LiAg2Sn (P63/mmc)
functional: r2SCAN meta-GGA
shear modulus: 30 GPa
Young's modulus: 79 GPa

ScTi5N6 (C2/m), (10-1) surface
functional: the study of adsorption in BEEF-vdW (on RPBE's structures)
spread of the adsorption energy of O over BEEF-vdW's ensemble: 0.37 eV

MnReF6 (R-3)
functional: r2SCAN+rVV10
density: 5.64 g/cm³
energy above competing phases: -54 meV/atom
cohesive energy: 4.67 eV/atom

MgAgAs-type LuNiSb, temperature: 300
functional: r2SCAN meta-GGA
lattice thermal conductivity along c at 300 K by the Boltzmann equation in r2SCAN: 11.21 W/(m K)
experimental value: thermal conductivity = 5.9 W/(m K) (polycrystal, 300 K, less the electrons' part, laser flash)

LaPd₃Sb₂ (C2/m), (11-3) face
functional: RPBE
remark: on (11−3), next to La and Pd
barrier to splitting adsorbed O2 in RPBE: 0.207 eV

Ta₄AlC₃ MAX phase
functional: r2SCAN meta-GGA
bulk modulus: 249 GPa
experimental value: bulk modulus = 261 GPa (powder, anvil cell compression)

Lu₂Cu₂Ag (P4/mbm)
functional: r2SCAN meta-GGA
volume: 19.0 Å³/atom

La₃Hg (P6₃/mmc)
functional: DFT (PBEsol)
net moment: 0.00 μB/atom